HSE06+D3 predicts that BaSm2CuO5 (Pnma) (remark: 4f levels left out) has a calculated electronic band gap of 3.70 eV.

r²SCAN+D3 gives CuB2O4 (I-42d) a V/N of 8.8 A^3/atom. When it is measured, the volume is 8.82 Å³/atom (diffraction).